When W₅Re₂ (110) (space group C2/m) (12.9 Å thick film) is calculated with DFT (PBE), the work function φ is 4.66 eV. We ran DFT (PBE) on α-tungsten monoboride (110) (5.6 Å thick film) and found that its work function φ is 4.73 eV. We ran DFT (PBE) on the (100) surface of Si5C (space group Imm2) (5.3 Å film) and found that its work function φ is 5.10 eV. We ran DFT (r2SCAN) on the (001) face of silver (Ag) (space group Fm-3m) (6.1 Å thick film) and found that its work function φ is 4.29 eV. In the lab, it shows a work function of 4.64 eV (fcc, single crystal, (001) face). When fcc ruthenium (111) (19.6 Å thick film) is calculated with optB88-vdW, the work function φ is 5.22 eV. Experimentally, Ru (hcp, P63/mmc) has a work function of 4.71 eV (298 K). We ran DFT (PBEsol) on a (100) slab of titanium monosilicide (TiSi) (around 7 angstroms thick, outermost titanium swapped out for hafnium) and found that its work function φ is 3.76 eV. We ran DFT (PBE) on PtNiSi₂ (010) (space group Pmc2₁) (5.9 Å thick film) and found that its work function φ is 4.74 eV. We ran PBE+D2 on the (110) surface of MoGeSi (space group I4mm) (9.2 Å film) and found that its work function φ is 4.23 eV. When the point defect I(Te) (6-fold site) in a sheet of SnBi₂Te₄ (x_I = 25%) is calculated with DFT (PBEsol) (remark: doubtful), the work function φ is 4.00 eV. When a 2D sheet of BiScSTe₂ (space group R3m) (thickness of 2 layers) is calculated with PBE+D3(BJ) (remark: doubtful), the work function φ is 5.68 eV. When PtNiGe₂ (010) (space group P2₁/m) (3.6 Å thick film) is calculated with DFT (PBE), the work function φ is 4.85 eV. When TiGeSi (110) (space group F222) (8.5 Å thick film) is calculated with DFT (PBE), the work function φ is 4.00 eV. When W₂MoSi₆ (001) (space group C2/m) (4.5 Å thick film) is calculated with DFT (PBE), the work function φ is 4.69 eV. When the (11-20) surface of Ru2N (space group R-3m) (6.8 Å film) is calculated with WC, the work function φ is 4.42 eV. When the (111) surface of Pd (space group Fm-3m) (9.0 Å film) is calculated with DFT (r2SCAN), the work function φ is 5.26 eV. In the lab, the (111) surface of Pd (Fm-3m) shows a work function of 5.55 eV ((111) face). When Sn₃Ge (001) (space group C2/c) (6.0 Å thick film) is calculated with DFT (PBEsol), the work function φ is 4.30 eV.